First-principles data

r²SCAN predicts that K2InNbO5 (space group Ima2, #46) has an E_form of -2.23 eV/atom.

r2SCAN+rVV10 gives GdAg12Cd5GaSn5Te12Se12 (space group P1, #1) an E_form of -0.35 eV/atom.

r²SCAN predicts that Rb2Ba4Nb11O22 (space group I4/mmm, #139) has an E_form of -2.78 eV/atom.

HSEsol predicts that monoclinic Ga2S3 (space group Cc) has an E_form of -0.80 eV/atom. Experimentally, it has a formation enthalpy of -516 kJ/mol (298 K, thermochemical tables).